Calculated properties

- BaAs (No. 189): HSE computed VBM–CBM gap 0.95 eV
- Mg₂CdSeS₂ (No. 36): HSE computed VBM–CBM gap 3.39 eV
- NaZn₂InTe₄ (No. 121): HSE computed VBM–CBM gap 1.92 eV
- CdIn₂GeAs₄ (No. 82): r²SCAN+rVV10 computed VBM–CBM gap 0.00 eV
- InSn4Te5 (R-3m): r²SCAN computed VBM–CBM gap 0.00 eV
- MgGe₂O₅ (No. 55): DD-RSH-CAM with spin-orbit coupling computed VBM–CBM gap 6.50 eV
- SrPd2Ga2 (P4/nmm): r²SCAN computed VBM–CBM gap 0.00 eV
- Lu6UO12 (R-3): HSE computed VBM–CBM gap 3.84 eV
- Ca₃MgTe₄ (No. 65): HSEsol computed VBM–CBM gap 2.22 eV
- LaPd₅ (No. 191): r²SCAN computed VBM–CBM gap 0.00 eV
- Fe2P2O7 (P21/c): r²SCAN+U computed VBM–CBM gap 3.32 eV
- K₂AlF₅ (No. 123): r²SCAN+rVV10 computed VBM–CBM gap 7.37 eV
- La₃IrSi₂ (No. 62): r²SCAN computed VBM–CBM gap 0.00 eV
- orthorhombic MgSiN₂: an optimally tuned hybrid computed VBM–CBM gap 6.41 eV; vs measured: band gap = 5.6 eV (wurtzite-type superstructure, orthorhombic, powder, X-ray absorption and emission spectroscopy)
- Gd2Si2O7 (P-1): HSE computed VBM–CBM gap 6.41 eV
- Rb4NaNb5O15 (Pm): HSEsol computed VBM–CBM gap 3.40 eV